Computed values

Formula  Space group  System  lab value  Method  Remark  Result
Sn$_4$C$_3$Ge  P3m1, No. 156  -  -  LDA  -  near-Fermi-level density of states (DOS, window half-width ≈ 0.2 eV) 0.227 states/eV per atom
Pb$_2$SSe  C2/c, No. 15  -  -  PET-OMat-S (machine-learned potential)  -  bulk modulus B 49 GPa
TaC  F-43m  at 3 GPa  TaC (Fm-3m) at ambient pressure: volume = 11.04 Å³/atom (diffraction)  GGA-PBE  -  V/N 13.9 Å^3/atom
CdZnTe$_2$  R3m, No. 160  -  -  r²SCAN  without LO-TO splitting  ω$_{max}$(Γ) 171 1/cm
Hf$_2$ZrN$_2$  R-3m, No. 166  +2.4% biaxial strain in the (10-10) plane, other dimensions held  -  GGA-PBEsol  -  near-Fermi-level density of states (DOS, window half-width ≈ 0.2 eV) 0.408 states/eV per atom
cubic SrVO3  Pm-3m  -  -  BLYP  -  near-Fermi-level density of states (DOS, window half-width ≈ 0.2 eV) 0.365 states/eV per atom; spin polarization ratio near the Fermi energy 15.03 %
Pb$_3$ZnS$_4$  R-3m, No. 166  -  -  PBE+D3(BJ)  -  V/N 23.3 Å^3/atom
In2GaAlN4  Cm  -  -  r²SCAN  -  lowest optical phonon frequency at Γ (imaginary shown as negative) 94.84 1/cm
Sn3MgO4  Amm2  +0.8% biaxial strain in the (001) plane  -  PBE+D3(BJ)  -  maximum first-shell bond length around oxygen 2.255 Å; strain component in the direction normal to (001) -0.683 %
ZrTaC$_2$  R-3m, No. 166  -  -  MS2  -  near-Fermi-level density of states (DOS, window half-width ≈ 0.4 eV) 0.267 states/eV per atom
Zn$_6$S$_2$Se$_3$Te  P3m1, No. 156  -  -  Stillinger-Weber (force field)  -  G$_H$ 33.97 GPa; aggregate Young's modulus Y (VRH) 90.23 GPa; elastic constant C$_{11}$ 147.0 GPa; elastic constant C$_{12}$ 71.71 GPa; elastic constant C$_{13}$ 57.46 GPa; elastic constant C$_{33}$ 125.5 GPa
Ca$_5$As$_3$H  P6$_3$/mcm, No. 193  -  -  GGA-PBE  -  V/N 23.2 Å^3/atom
CoNiCu  P3m1, No. 156  -3% uniaxial strain along [1-100]  -  GGA-PBE  -  avg. transverse strain ε$_T$ 0.995 %
CoPtNi  P3m1, No. 156  -  -  PW91  -  computed energy band gap 0.00 eV
Ce2NiSi3  P-6m2  -  -  PET-OMat-S (machine-learned potential)  -  heat of formation -0.72 eV atom⁻¹
HfTiCo3GeSi3  Pm  applied [010]–[001] shear of +6.75%  -  GGA-PBE  -  near-Fermi-level density of states (DOS, window half-width ≈ 0.2 eV) 0.674 states/eV per atom; strain-induced change in total energy 12.79 meV per atom; shearing stress (τ) 4.496 GPa
HfWTi$_2$Si$_4$  Pm, No. 6  -3% biaxial strain in the (001) plane  -  GGA-PBEsol  -  lattice parameter a 4.843 Å; cell length b 3.573 Å; cell parameter along the c axis 6.677 Å; ρ 8.198 g/cm3; mean NN distance 2.429 Å; minimum first-shell distance around Hf 2.551 Å
Tl$_3$NSe$_3$  R3m, No. 160  -  -  SevenNet-l3i5 (machine-learned potential)  without LO-TO splitting  ω$_{max}$(Γ) 364 1/cm
Zr$_3$Cu  Pm-3m, No. 221  -1% uniaxial strain along [111]  -  GGA-PBE  -  near-Fermi-level density of states (DOS, window half-width ≈ 0.2 eV) 1.258 states/eV per atom; mean carrier speed at the Fermi energy 2.851 10⁵ m/s
Ba$_2$SrSi$_6$  P-3m1, No. 164  -  -  GGA-PBEsol  -  near-Fermi-level density of states (DOS, window half-width ≈ 0.2 eV) 0.311 states/eV per atom
WTeO$_6$  P4/mmm, No. 123  -  -  GGA-PBE  -  ρ 6.038 g/cm3; mean NN distance 1.911 Å; lattice parameter a 3.828 Å; mean distance between the tellurium site and the 6 closest atoms 1.915 Å
AlCN2  P63/mmc  -  -  PET-OMAD-S (machine-learned potential)  -  V/N 8.9 Å^3/atom
Ti4CN2  I4/mmm  -  -  LAK  doubtful: it includes the strain energy of another functional's geometry  heat of formation -1.36 eV atom⁻¹
Th2CeO6  Immm  +0.8% uniaxial strain along [001]  -  r2SCANh  -  computed direct band gap 3.041 eV
LaCN2Cl  P21/m  -  a = 5.33, b = 4.03, c = 7.545 Å (single crystal, 293 K, single-crystal X-ray diffraction, on the paper's own axes)  GGA-PBEsol  -  lattice parameter a 5.308 Å; cell length b 3.985 Å; cell parameter along the c axis 7.464 Å; ρ 4.589 g/cm3; mean NN distance 1.844 Å; β angle of the conventional unit cell 100.7 degrees
half-Heusler HfCoBi  F-43m, No. 216  -  -  PET-OMat-S (machine-learned potential)  -  lowest optical phonon frequency at Γ (imaginary shown as negative) 143.7 1/cm
Ca$_2$SnGeF$_8$  P4mm, No. 99  at 2 GPa  -  r2SCAN+rVV10  -  relative change in volume ΔV/V$_0$ -4.375 %
IrPd$_2$NiGe$_4$  Pm, No. 6  -  -  MACE-MPA-0 (machine-learned potential)  without LO-TO splitting  ω$_{max}$(Γ) 233 1/cm
Mg$_3$ZnO$_4$  Pm-3m, No. 221  -  -  GGA-PBEsol  -  bulk modulus B 168 GPa
2H-CuInO$_2$  -  +2% uniaxial strain along [0001]  -  GGA-PBEsol  -  strain-induced change in total energy 4.090 meV per atom; uniaxial stress (+ tensile, − compressive) 4.956 GPa
Mo$_7$Ag  C2/m, No. 12  +2% biaxial strain in the (001) plane  -  GGA-PBEsol  -  maximum first-shell bond length around molybdenum 3.248 Å; strain component in the direction normal to (001) -1.784 %
ScTaO$_4$  P-1, No. 2  +0.5% uniaxial strain along [100]  -  GGA-PBEsol  -  maximum first-shell bond length around scandium 2.226 Å; avg. transverse strain ε$_T$ -0.128 %